Simulation summary

When RbH2SI in Pmma is calculated with rev-vdW-DF2, the ΔH_f is -0.66 eV atom⁻¹.

We ran PBE on Tl3Bi2Br9 in P-3m1 and found that its volume is 40.0 Å³/atom.

When dolomite-type barium titanium borate in R-3 is calculated with r2SCAN, the volume is 12.0 Å³/atom. Experimentally, it has a volume of 11.92 Å³/atom (diffraction).

We ran r2SCAN on Mn2PdH2 in I4/mmm and found that its ΔH_f is -0.15 eV atom⁻¹.